Computed values

| compound | space group | system | method | calculated smallest valence-to-conduction band gap at the same k-point [eV] | experiment |
|---|---|---|---|---|---|
| PbF₂ | Fm-3m | (111) surface, 10.2 Å thick | HSE06@PBE | 5.674 | bulk PbF2 (cubic, Fm-3m): band gap 5.0 eV |
| Ga₃AlP₂As₂ | Cm | (010) surface, 7.9 Å thick | revPBE | 1.606 | - |
| rhombohedral Bi | R-3m | (11-20) surface, 6.9 Å film | LDA | 0.474 | bulk Bi (R-3m): smallest direct gap 0.01 eV (semimetal, gap at L point, approximate) |
| 3R-MoS₂ | R3m | isolated sheet, 4-layer-thick film | PBE+D3(BJ) | 1.548 | - |
| 1T-SnSe2 | P-3m1 | sheet, 5 layers | vdW-DF-cx | 0.774 | bulk SnSe2 (P-3m1): smallest direct gap 1.62 eV (optical measurement) |
| Li₂HCl | R-3m | (10-10) surface, 4.8 Å thick | PBEsol | 3.588 | - |
| Mg₂ZnCl₆ | C2/m | isolated sheet, 1 ML | HSE06@PBE | 6.640 | - |
| 2H-WSSe | P6₃mc | isolated sheet, 2-layer-thick film | r2SCAN+rVV10 | 1.323 | WSSe (alloy, P63/mmc): optical gap 1.77 eV (1 layer, micro-photoluminescence peak) |
| Na₂O | Fm-3m | - | LDA | 1.936 | - |
| Rh2O3(II)-type In₂O₃ | - | (010) surface, 5.5 Å thick | PBE0@PBE | 2.711 | bulk In2O3 (Ia-3): optical gap 3.7 eV (roughly, the onset of strong absorption, above a weak onset, at an unstated temperature) |
| Hf₂ZrTiO₈ | Cmm2 | - | PBE | 2.530 | - |
| Bi₂Se₃ | Pnma | (010) surface, 4.1 Å thick | HSE06@PBE | 1.787 | bulk Bi2Se3 (tetradymite, R-3m): band gap 0.27 eV (298 K) |
| SnSiO4 | I41/amd | (110) surface, 4.6 Å film | HSE06@PBE | 3.230 | - |
| diamond cubic Si | Fd-3m | (111) surface, 12.6 Å film, hydrogen-capped | HSE06 | 2.429 | bulk Si (diamond, Fd-3m): smallest direct gap 3.4 eV (approximate) |
| GaAlBi2 | P3m1 | (11-20) surface, 4.5 Å film | r²SCAN | 1.440 | - |
| BiSbSTe₂ | R3m | isolated sheet, 1 ML | HSE03 | 1.610 | - |